* SiO2 [C2]: rigid-ion Morse (force field) volume 18 Å³ per atom [experimental value: SiO2 (P3121): volume = 12.58 Å³/atom (diffraction)]